Task: estimate the LAK result for Ir2NiSi6 (space group P-3m1).
Answer: density of states within about 0.2 eV of the Fermi level 0.223 states/eV per atom

Task: estimate the GGA-PBE result for Cs3FBr2 (space group P-6m2).
Answer: density 3.760 g/cm³, mean distance to the nearest neighbour 3.455 Å, lattice constant a 4.728 Å, lattice constant c 13.18 Å and mean distance from the F site to its 6 nearest neighbours 3.296 Å

Q: What does PET-MAD-S 1.6 (machine-learned potential) give for Al3N4Y (space group Cmmm)?
A: The volume is 9.9 Å³/atom.

Task: estimate the PBE+D3(BJ) result for Ge3HSr5 (space group I4/mcm) (lattice parameters set to Ca5Ge3H values) (remark: doubtful).
Answer: density of states within about 0.4 eV of the Fermi level 0.448 states/eV per atom

Q: What does MACE-MPA-0 (machine-learned potential) give for CuMgO4Zn2 (space group Cm)?
A: The energy of formation is -1.59 eV/atom.

Task: estimate the LDA result for spinel Al2CdO4 (remark: without LO-TO splitting).
Answer: top optical phonon 788 cm-1

Task: estimate the HSE06@PBE result for Ge3Si3N8 (space group Pm) (+2.4% biaxial strain in the (100) plane, other dimensions held).
Answer: calculated band gap 3.84 eV

Q: What does GW (G₀W₀@PBE) give for B1 PbS (+1.2% shear, axes [001] and [110])?
A: The calculated smallest direct gap is 0.776 eV.
In the lab, unstrained PbS (rocksalt, Fm-3m) shows a smallest direct gap of 0.41 eV (300 K).

Task: estimate the GGA-PBE result for a 2D sheet of AlSbSe2Te.
Answer: mean distance to the nearest neighbour 2.684 Å, height between the outermost atoms 6.829 Å, lattice constant a 3.952 Å, lattice constant b 7.016 Å and mean distance from the Al site to its 3 nearest neighbours 2.534 Å

Task: estimate the GGA-PBE result for PbSeSn2Te2 (space group P3m1).
Answer: density 6.720 g/cm³, mean distance to the nearest neighbour 3.111 Å, lattice constant a 4.486 Å, lattice constant c 11.04 Å and mean distance from the Pb site to its 6 nearest neighbours 3.202 Å

Q: What does LDA give for TiMo3S4Se4 (space group Pmm2) (+1% biaxial strain in the (010) plane)?
A: The energy relative to the unstrained cell is 2.626 meV/atom and the mean in-plane stress, positive in tension is 2.336 GPa.

Task: estimate the HSE result for BN (space group Fmm2) ([100] axis strained uniaxially by +1.2%).
Answer: calculated smallest direct gap 5.882 eV
In experiments on BN (hexagonal (layered), P63/mmc), the smallest direct gap is 6.42 eV (film, 300 K, photocurrent excitation spectroscopy).

Task: estimate the PBE+D3(BJ) result for S2W (space group P6_3/mmc).
Answer: hole mass (harmonic mean over directions) 0.636 m_e, shear modulus (Hill average) 49.46 GPa, Young's modulus (Hill average) 118.6 GPa, elastic constant C11 253.7 GPa and elastic constant C12 53.22 GPa
Experiment gives S2W (P63/mmc) a Young's modulus of 302.4 GPa (monolayer). Experiment gives S2W (single layer, P63/mmc) a hole mass of 0.39 m_e (monolayer, film, 300 K, parabolic fit of ARPES bands).

Task: estimate the LAK result for PbCaFeTaO6 (space group F-43m).
Answer: density of states within about 0.2 eV of the Fermi level 0.604 states/eV per atom, spin polarisation near the Fermi level -42.51 % and largest spin moment on one atom 2.007 μB

Q: What does GGA-PBEsol give for LaLuO8Ta2 (space group C2)?
A: The shortest distance from O to its first shell of neighbours is 1.865 Å and the longest distance from O to its first shell of neighbours is 1.961 Å.

Task: estimate the SevenNet-l3i5 (machine-learned potential) result for As2P2Zn4Zr (space group P4/mmm) (+2% isotropic strain within the (001) plane).
Answer: energy relative to the unstrained cell 5.854 meV/atom and mean in-plane stress, positive in tension 2.258 GPa

Q: What does GGA-PBE give for Ga3N6Sc2Y (space group Cm)?
A: The energy of formation is -0.82 eV/atom.

Task: estimate the GGA-PBEsol result for CdCrMnO4 (space group C2/c) (+3.6% shear, axes [100] and [010]).
Answer: largest spin moment on one atom 3.548 μB, energy relative to the unstrained cell 2.819 meV/atom and shear stress 2.192 GPa

Q: What does GGA-PBE give for ZrAs2 (space group Pnma)?
A: The lattice constant a is 6.855 Å, the lattice constant b is 3.718 Å, the lattice constant c is 9.126 Å, the density is 6.885 g/cm³, the mean distance to the nearest neighbour is 2.742 Å and the shortest distance from As to its first shell of neighbours is 2.603 Å.
As measured, it has a = 6.801, b = 3.688, c = 9.033 Å (orthorhombic PbCl2-type, Pnma setting, quoted from earlier crystallographic work, on the paper's own axes).

Task: estimate the rev-vdW-DF2 result for Bi2Pb2Se5 (space group P-3m1) (-2% isotropic strain within the (0001) plane).
Answer: volume 28.5 Å³/atom

Task: estimate the GGA-PBEsol result for NiAs-type MnSb (space group P63/mmc) (remark: not the ground state).
Answer: density of states within about 0.2 eV of the Fermi level 0.936 states/eV per atom, mean Fermi velocity 3.766 10⁵ m/s and largest spin moment on one atom 3.340 μB
Experimentally, it has an ordered moment of 3.3 μB (powder, for Mn, 293 K, form factor extrapolated to H = 0, neutron diffraction).

Task: estimate the EAM (force field) result for CoFe2Pt (space group R3m).
Answer: lowest optical phonon at the zone centre (negative if imaginary) 61.32 cm⁻¹

Task: estimate the MACE-MPA-0 (machine-learned potential) result for orthorhombic tridymite (O2Si) (space group C222_1).
Answer: volume 15.8 Å³/atom
Experimentally, it has a volume of 15.08 Å³/atom (diffraction).

Task: estimate the r²SCAN result for AsNb2O10Ta (space group Pm) (under 8 GPa pressure).
Answer: calculated smallest direct gap 1.361 eV

Q: What does BLYP give for ScPb2BiO6 (space group Fm-3m)?
A: The calculated smallest direct gap is 1.618 eV.

Q: What does GGA-PBE give for Al4Ni3Pt (space group Pm)?
A: The energy of formation is -0.67 eV/atom.

Task: estimate the GGA-PBE result for ordered Ge0.25Si0.75 (space group P3m1) (-1.5% isotropic strain within the (0001) plane).
Answer: mean electron mass 0.24 m_e

Q: What does GGA-PBEsol give for NaGeNO (space group Pca21) (+4.5% shear strain between [001] and [010])?
A: The energy relative to the unstrained cell is 3.482 meV/atom and the shear stress is 1.878 GPa.

Q: What does PET-OMAD-S (machine-learned potential) give for Al3BGa2N6 (space group P31m) (+1% isotropic strain within the (0001) plane)?
A: The volume is 10.0 Å³/atom.

Task: estimate the optB88-vdW result for zincblende CdSe (space group F-43m).
Answer: shear modulus (Hill average) 13.95 GPa, Young's modulus (Hill average) 38.29 GPa, elastic constant C11 60.28 GPa, elastic constant C12 45.22 GPa and elastic constant C44 21.04 GPa
When CdSe (F-43m) is measured, the Young's modulus is 53 GPa (film, on GaSb (211)B substrate, nanoindentation). When CdSe (P63mc) is measured, the shear modulus is 15.3 GPa.

Task: estimate the GGA-PBEsol result for NbO4V (space group I-4m2) (remark: doubtful).
Answer: net moment 0.30 μB/atom

Task: estimate the PW91 result for CaCu3Zn2 (space group Cmmm) (+3% uniaxial deformation along [100], cell otherwise fixed) (remark: doubtful: the k-mesh, or the interpolation on it, may be too coarse).
Answer: density of states within about 0.2 eV of the Fermi level 0.442 states/eV per atom